Computed values

formula  symmetry  system  method  result  lab value
cobalt blue (CoAl2O4)  -  -  GGA-PBEsol  lattice constant a 8.084 Å  a = 8.112 Å (spinel)
Sc3Ga2AlN6  P3m1  Hg_Ga (site 1 of 2), 1/6 substitution  GGA-PBE  lattice constant a 3.387 Å; lattice constant c 16.05 Å; mean distance from the doped site to its 4 nearest neighbours 2.317 Å; change in volume per atom 2.164 %  -
InGaZnO4  R3m  Mg substituting for Zn, 1 in 4  GGA-PBE  lattice constant a 3.366 Å; lattice constant c 26.02 Å; mean distance from the doped site to its 4 nearest neighbours 2.013 Å; change in volume per atom -0.185 %  -
4H-Ag  -  -  GGA-PBE  lattice constant a 2.919 Å; lattice constant c 9.669 Å  a = 2.886, c = 10 Å (diffraction)